First-principles data

crystal; space group; case; theory; remark; result; experiment
FrLaO2; P63/mmc; -; DFT (PBEsol); -; calculated band gap 2.8 eV; -
Ca2Ta2O7; C2/m; -; DFT (r2SCAN); doubtful: two programs disagree under PBEsol; "mean distance to the nearest neighbour 1.941 Å; lattice constant b 9.698 Å"; -
PbFeO3; Pm-3m; -; PBEsol+DMFT; -; "largest lasting moment of a d shell in the paramagnet 3.760 μB; largest instantaneous moment of a d shell 3.925 μB"; -
NbRh; P4/mmm; strained +1.2% in shear between [100] and [001]; DFT (PBEsol); without LO-TO splitting; highest zone-center phonon 222 cm-1; -
Pb4CdS5; I4; -; DFT (PBEsol); -; volume 25 Å³/atom; -
Fe2Rh6Al3Ga; I4mm; -; hybrid DFT (HSE06); -; formation energy -1.0 eV/atom; -
Rb3InP2; Ibam; -; DFT (r2SCAN); -; calculated smallest direct gap 0.929 eV; -
CaSnTi2O6; Amm2; -; DFT (PBEsol); -; calculated smallest direct gap 1.578 eV; -
SrNi2Sb2; P-3m1; -; DFT-LDA; -; volume 22 Å³/atom; -
SrAgPO4; Cmcm; -; hybrid DFT (HSE06); -; "density 4.838 g/cm³; mean distance to the nearest neighbour 1.800 Å; lattice constant a 5.879 Å; lattice constant b 9.436 Å; lattice constant c 7.188 Å; mean distance from P to its 4 nearest neighbours 1.545 Å"; -
Y2PdAl6; P-3m1; -; OFR2; -; volume 19 Å³/atom; -
Sn2TiS2Se4; P-3m1; (0001)-plane biaxial strain: +1.5%; r²SCAN+D3(BJ); -; "energy relative to the unstrained cell 4.782 meV/atom; mean in-plane stress, positive in tension 2.079 GPa"; -
CaYCuSi; F-43m; -; WC; -; "density of states within about 0.2 eV of the Fermi level 0.428 states/eV per atom; mean Fermi velocity 4.259 10⁵ m/s"; -
CsScO2; P4/nmm; on the lattice of RbScO2; hybrid DFT (HSE06); -; calculated smallest direct gap 5.004 eV; -
ZnTa2O6; Imm2; -; GAM; -; volume 12 Å³/atom; ZnTa2O6 (Pbcn): volume 11.32 Å³/atom (diffraction)
Ta4Nb4NiPd3; I4mm; at a pressure of 1.5 GPa; DFT (PBEsol); -; density of states within about 0.4 eV of the Fermi level 0.772 states/eV per atom; -